We ran r²SCAN+D3(BJ)-ATM on ordered Hg0.5Zn0.5Se0.5S0.5 (Cc) and found that its V/N is 23.8 Å3/atom.
When PbZnP2 (I-42d) (+2% (001) biaxial strain) is calculated with PET-OMat-S+D3(BJ) (machine-learned potential), the strain energy is 4.775 meV/atom and the average in-plane stress (σxx + σyy)/2 (tensile > 0) is 1.593 GPa.
When GaCuLa2 (Pmm2) is calculated with PET-OMat-S (machine-learned potential), the incompressibility is 42 GPa.
When ordered Cs0.4Li0.6At (C2/m) (ε_biax = +3.6% in the (100) plane, all other strains zero) is calculated with GGA-PBEsol, the strain energy is 6.849 meV/atom and the average in-plane stress (σxx + σyy)/2 (tensile > 0) is 0.693 GPa.
We ran HSE06+D3(BJ) on silver tetrachloroaurate (C2/c) (-2% (001) biaxial strain) and found that its computed Eg (direct) is 1.909 eV, its strain energy is 1.264 meV/atom and its average in-plane stress (σxx + σyy)/2 (tensile > 0) is -0.441 GPa.
When mazorite (Ba3P2O8) is calculated with r²SCAN+D3(BJ)-ATM, the V/N is 14.6 Å3/atom. In the lab, Ba3P2O8 (R-3m) shows a volume of 14.64 Å³/atom (diffraction).
When Cu6MoNb (P4/mmm) is calculated with HSE, the computed bandgap energy is 0.00 eV.
We ran PET-OMAD-S (machine-learned potential) on ordered MgAl0.5In1.5Se4 (R-3m) and found that its V/N is 24.8 Å3/atom.
When ordered In0.5Al0.5P0.5As0.5 (R3m) (+1% (0001) biaxial strain) is calculated with MS2, the strain energy is 2.322 meV/atom and the average in-plane stress (σxx + σyy)/2 (tensile > 0) is 1.527 GPa.
We ran r²SCAN on lutetium tantalate (Cmc2_1) (with the lattice vectors of LaTaO4) and found that its εs is 33.6. When unstrained LuTaO4 (M'-type fergusonite, P2/a, P2/c) is measured, the static permittivity is 16.2 (ceramic, 300 K, infrared reflectivity fit).
When PdLaGeP (P4/nmm) is calculated with r²SCAN+D3(BJ)-ATM, the N(E) within ~0.2 eV of EF is 0.429 states/eV per atom.
When Pt2CuAl (P4/mmm) is calculated with GGA-PBEsol, the formation energy from the elements is -0.71 eV per atom.